Hg(C5H3N6)2·2H2O (P21/c): calculated and measured properties

Volume. Calculations give 10.24 Å³/atom with r²SCAN+rVV10. Measurements give 10.88 Å³/atom (296 K, diffraction).